Simulation summary

According to r²SCAN, AlZrCo2 (Fm-3m) has a mass density of 6.97 g/cm³, a signed distance to the hull of all other phases (positive above) of -84 meV atom⁻¹, a cohesive energy per atom of 5.18 eV atom⁻¹ and an electronic density of states at the Fermi level N(EF) of 0.24 per eV per atom.
At the r2SCANh level, Ti2Ca3O7 (Cmc21) shows an optical permittivity ε_opt of 4.58, a frequency of the softest optical mode at the Brillouin-zone center of 110 cm^-1 and a highest zone-centre vibrational frequency including the LO shift of 824 cm^-1.
At the r2SCANh level, sillenite ZrBi12O20 shows a ΔEf of -1.4 eV atom⁻¹.
According to r²SCAN, Bi7Rh12Sr2 (P-6) has a hyperbolic bandwidth of 0.00 eV, a C*ab of 6, a L* of 78, a CIE a* of 0.00, a color coordinate b* of 6 and a plasma energy (minimum over polarisation directions) of 1.36 eV.
At the r2SCAN+rVV10 level, BaS3 (P-421m) shows an atomic volume of 25 Å³/atom. When BaS3 (P21212) is measured, the volume is 24.16 Å³/atom (diffraction).
According to r2SCAN+rVV10, Ba4Se3Br (I4/mmm) has a B0 of 40 GPa.
According to r²SCAN, the (0001) surface of Y3InO6 (R-3) has a surface energy of 1.4 J/m².
At the r2SCAN, from the Fermi surface level, Nb2C (Pnma) shows a directionally averaged Drude plasma energy of 2.26 eV.
According to r²SCAN, Tl2Y6C (Fm-3m) (remark: the magnetic order is undecided) has a maximum on-site magnetic moment of 0.07 μ_B, a magnetization of 0.06 T, an unsigned degree of spin polarisation at EF of 2 % and an energy of the lowest non-ferromagnetic order relative to the ferromagnetic state of 4 meV per magnetic atom.
At the Meep, on r2SCAN level, Fe2YGe2 (I4/mmm) shows an extinction ratio of the wire grid at 365 nm of 24.4 dB and a 365 nm transmittance as a wire-grid polarizer of 66 %.
According to r2SCAN+rVV10, for the best-conducting or the mean polarisation, Cd5Na3 (I-4m2) has an energy of the lowest-lying plasmon mode for the most conducting or the mean polarization of 8.22 eV.
At the rev-vdW-DF2 level, Ti3SiC2 (P63/mmc) shows an atomic volume of 12 Å³/atom. Experiment gives Ti3SiC2 (P63/mmc) a volume of 11.96 Å³/atom (diffraction).